{"formula": "La4CuAl3O12", "sg": "P-1", "xc": "r2SCAN", "formation enthalpy [eV per atom]": -3.25}
{"formula": "Cs3BiTe3", "sg": "P2_13", "xc": "r²SCAN+rVV10", "formation enthalpy [eV per atom]": -0.99}
{"formula": "InP", "sg": "P4_2/mnm", "xc": "r²SCAN+rVV10", "formation enthalpy [eV per atom]": -0.27, "experiment": "InP (F-43m): formation enthalpy = -75 kJ/mol (298 K, thermochemical tables)"}
{"formula": "Ca4Sc7HfZr4AsS23", "sg": "P1", "xc": "r²SCAN+rVV10", "formation enthalpy [eV per atom]": -2.08}
{"formula": "Li2ZnFe2(AsO3)2(OH)2", "sg": "C2/m", "xc": "r²SCAN+U", "formation enthalpy [eV per atom]": -1.50}
{"formula": "CaFeGeSb2(PO4)6", "sg": "R3", "xc": "r²SCAN+U", "formation enthalpy [eV per atom]": -2.29}
{"formula": "AgZn2AlSe3S", "sg": "Cm", "xc": "r²SCAN+rVV10", "formation enthalpy [eV per atom]": -0.80}
{"formula": "CsPt4Si4", "sg": "I4/m", "xc": "r2SCAN", "formation enthalpy [eV per atom]": -0.59}